DFT results

formula, space group, measured, theory, result
carbon, No. 227, "shear modulus = 532.6 GPa (diamond, single crystal, GHz-ultrasonic interferometry), Young's modulus = 1140 GPa (diamond, indenter), C11 = 1076.4 GPa (cubic, 298 K), C12 = 124.7 GPa (diamond, single crystal, 250.2 K), C44 = 577 GPa (cubic, single crystal)", rVV10, shear modulus (Hill average) 510.7 GPa; Young's modulus (Hill average) 1094 GPa; elastic constant C11 1039 GPa; elastic constant C12 118.0 GPa; elastic constant C44 547.2 GPa
Pb5SSe4, No. 166, -, PET-OMat-S (machine-learned potential), shear modulus (Hill average) 23.32 GPa; Young's modulus (Hill average) 59.62 GPa; elastic constant C11 74.52 GPa; elastic constant C12 24.29 GPa; elastic constant C13 35.77 GPa; elastic constant C33 63.04 GPa